Calculated properties

Within r²SCAN+SOC, In₄BiTe₃ (indium bismuth telluride) (space group I4/mmm, no. 139) is found to have a density of states within about 0.2 eV of the Fermi level of 0.371 states/eV per atom.

Within rSCAN, intermetallic Co₅Al₄ (space group I4/mmm, no. 139) is found to have a density of states within about 0.2 eV of the Fermi level of 0.446 states/eV per atom, a spin polarisation near the Fermi level of -28.49 % and a largest spin moment on one atom of 1.506 μB.

Within GGA-PBEsol, Cs₂TeCl₄Br₂ (space group I4/mmm, no. 139) is found to have a bulk modulus of 11 GPa.

Ca₂VO₄ (calcium vanadium oxide) (space group I4/mmm, no. 139) (on the lattice of Sr2VO4) was studied in HSE06, where its net moment equals 0.14 μB/atom.

Within HSE06+D3, LiH₃NBr (space group P2₁, no. 4) (remark: doubtful) is found to have a hole mass (harmonic mean over directions) of 1.351 m_e.

Si₄AsN₃O₂ (space group Cc, no. 9) (P1 order with 31% unlike pairs) was studied in r²SCAN, where its hole mass (harmonic mean over directions) equals 2.007 m_e and its energy relative to the P1 order with 54% unlike pairs equals -62.75 meV/atom.

CdI2-type FeBr2 (space group P-3m1) (spins parallel) was studied in HSE06, where its net moment equals 1.33 μB/atom. Experimentally, FeBr2 (P-3m1) has a saturation moment per atom of 1.416 μB (in a saturating field, 4.2 K, magnetization above the metamagnetic transition at 3.15 T).

K₂GeI₄ (space group I4/mmm, no. 139) was studied in GW (G0W0 from HSE06), where its theoretical smallest direct gap equals 1.627 eV.